Benchmark for shandite Co3InSnS2

Lattice constant a. Measurements give 5.311 Å (shandite-type, hexagonal setting, powder X-ray diffraction), 5.319 Å (rhombohedral), 5.314 Å (rhombohedral) and 5.32 Å (rhombohedral). Calculations give 5.304 Å with PBE and 5.216 Å with PBEsol.

Lattice constant c. Measurements give 13.476 Å (shandite-type, hexagonal setting, powder X-ray diffraction) and 13.483 Å (rhombohedral). Calculations give 13.63 Å with PBE and 13.4 Å with PBEsol.